Simulation summary

LDA run on Zn3Cd2In2S8 (space group F222) finished: volume = 21.9 Å³/atom
r2SCAN run on CsRb7Te4 (space group Pm) finished: volume = 47.6 Å³/atom
PBEsol+D3(BJ) run on MgZnSe2 (space group P-4m2) finished: volume = 23.7 Å³/atom
TM run on HgTe (mercury(II) telluride) (space group F-43m), -1% uniaxial deformation along [110] finished: volume = 34.7 Å³/atom; vs experimental value: unstrained HgTe (F-43m): volume = 33.85 Å³/atom (diffraction)
LDA run on C11b Ti2Pd, under biaxial strain of -4.5% in the (100) plane finished: volume = 14.6 Å³/atom; vs experimental value: unstrained Ti2Pd (I4/mmm): volume = 16.00 Å³/atom (diffraction)
PET-OMAD-S (machine-learned potential) run on stannite copper cadmium germanium selenide finished: volume = 22.6 Å³/atom
PBEsol run on MgZnSSe (space group P-4m2), under biaxial strain of +2% in the (001) plane finished: volume = 22.8 Å³/atom
PBE0 run on In4Ga3P3As4 (space group R3m), +3% uniaxial strain along [0001] finished: volume = 25.3 Å³/atom
PET-OMat-S (machine-learned potential) run on BaYPd2P2 (space group P-3m1) finished: volume = 21.8 Å³/atom
HSE06 run on SrPdSn3 (space group Fmm2) finished: volume = 26.2 Å³/atom; vs experimental value: SrPdSn3 (I4mm): volume = 25.77 Å³/atom (diffraction)
r2SCAN+rVV10 run on TlHSe (space group I4mm) finished: volume = 25.8 Å³/atom
PBEsol run on InGa2AlP4 (space group P-42m) finished: volume = 21.4 Å³/atom
EAM (force field) run on Ti3Mg2 (space group R-3m) finished: volume = 19.4 Å³/atom
r2SCAN+D3(BJ) run on Ba2Sr3CaO6 (space group C2/m) finished: volume = 17.7 Å³/atom
PBEsol run on AcLaTl2SeS3 (space group Pm) finished: volume = 29.7 Å³/atom
PBEsol run on Ba3In2As4 (space group C2/c) finished: volume = 31.4 Å³/atom
PBEsol run on ZnAlGaSe2STe (space group P1) finished: volume = 24.4 Å³/atom
rMS-RPBEl run on TiZnIn2 (space group P4/mmm) finished: volume = 18.6 Å³/atom
rVV10 run on AgBiOSe (space group P4/nmm) finished: volume = 19.9 Å³/atom
LDA run on cubic antiperovskite Ca3NBi finished: volume = 22.0 Å³/atom; vs experimental value: volume = 23.36 Å³/atom (diffraction)
BEEF-vdW run on TiSiC2 (space group P-4m2), at 1.5 GPa finished: volume = 11.8 Å³/atom
r2SCAN+D3(BJ) run on Sn2SiGeSe8 (space group P-1) finished: volume = 24.3 Å³/atom
HSE06 run on IrB3 (space group P-6m2) finished: volume = 8.4 Å³/atom
LDA run on LiScAgAl (space group F-43m) finished: volume = 15.9 Å³/atom